Calculated properties

1. AgTlI2 (silver thallium iodide) (I4/mcm), (1 0 0) surface, 8.2 Å thick: sX-LDA calculated smallest direct gap 2.291 eV
2. CsSnF3 (cesium tin fluoride) (Pnma): DFT-HSE06 (remark: doubtful: this method may have relaxed the cell to another structure than the given one) calculated smallest direct gap 4.656 eV
3. LiMgCl2Br (P21/m), (010) surface, 9.4 Å film: DFT-HSE06 calculated smallest direct gap 5.839 eV
4. InGa4Sb5 (indium gallium antimonide) (Imm2), (1 0 0) surface, 8.8 Å thick: DFT-PBEsol calculated smallest direct gap 0.605 eV
5. ScTlGeBr6 (P312): DFT-HSE06 calculated smallest direct gap 3.843 eV, hole mass (harmonic mean over directions) 2.883 m_e
6. (0 1 0)-oriented Pb3SeTe2 surface (Pmmn), 6.4 Å thick: HSE12 calculated smallest direct gap 1.826 eV
7. HfZrSe2Te2 (Pm), 2D sheet, 4L: r2SCAN+D3(BJ) (remark: doubtful: the gap is so narrow that the bands may be crossed or inverted) calculated smallest direct gap 0.109 eV
8. RbScS2 (R-3m), (11-20) surface, 5.7 Å film: TASK calculated smallest direct gap 2.461 eV
9. SiBiTe3 (R-3), 2D sheet, 1L: DFT (LDA) calculated smallest direct gap 1.683 eV; vs measured: bulk SiBiTe3 (R-3): band gap = 0.25 eV (infrared absorption edge)
10. LaFAt2 (R3m): HSE12s calculated smallest direct gap 3.105 eV
11. BaSrO2 (barium strontium oxide) (P-6m2), (11-20) surface, 9.1 Å thick: DFT-HSE06 calculated smallest direct gap 1.750 eV
12. CaLaAsSe (R3m), (11-20) surface, 10.7 Å film: BEEF-vdW calculated smallest direct gap 0.713 eV